Computed values

vdW-DF-cx predicts that TaAu intermetallic (space group Pmmn, orthorhombic) has an atomic volume of 17.3 Å3/atom.

r2SCAN predicts that B19 titanium nickelide has an atomic volume of 13.3 Å3/atom. When TiNi (P21/m) is measured, the volume is 13.64 Å³/atom (diffraction).

HSE06 predicts that Ni3In2Bi intermetallic (space group P-6m2, hexagonal) has an atomic volume of 17.7 Å3/atom.

PET-MAD-S 1.6 (machine-learned potential) gives Sc4Al2CN (space group P-3m1) an atomic volume of 16.8 Å3/atom.